Simulation summary

formula	symmetry	system	measured	theory	remark	result
tetragonal HfTaSi	P4/nmm	-	-	PBEsol	-	V/N 17.4 Å³ per atom
tetragonal Sr3AlIn2	P4/mmm	-	-	SG4	doubtful	DOS within ~0.2 eV of EF 0.577 states/eV per atom
tetragonal Ti3Ru2Cu	P4/mmm	-	-	rev-vdW-DF2	-	DOS within ~0.2 eV of EF 0.721 states/eV per atom
Ni2PdSe4	Cmmm	-	-	HISS	-	DOS within ~0.4 eV of EF 0.415 states/eV per atom
rhombohedral CaLaAsSe	R3m	-	-	PBEsol	-	E_f -1.73 eV atom⁻¹
rhombohedral RaSnF6	R-3	at 3 GPa	-	TASK	-	calculated Eg^dir 8.045 eV
SnHgS2	R3m	-	-	HSE06	-	calculated band-gap energy 1.16 eV
tetragonal Ca4BiTe2Cl	I4/mmm	-	-	PBEsol	-	V/N 30.4 Å³ per atom
orthorhombic zirconium orthogermanate	Cmmm	-	ZrGeO4 (I41/a): volume = 10.41 Å³/atom (diffraction)	r2SCAN	-	V/N 11.1 Å³ per atom
tetragonal SrZn2GaSi	I4mm	-	-	HSE06	-	E_f -0.36 eV atom⁻¹
TaSi3C4	R3m	-	-	PBEsol	-	E_f -0.06 eV atom⁻¹
MgNb2O5	Cmcm	-	-	PBEsol+DMFT	-	calculated band-gap energy 0.00 eV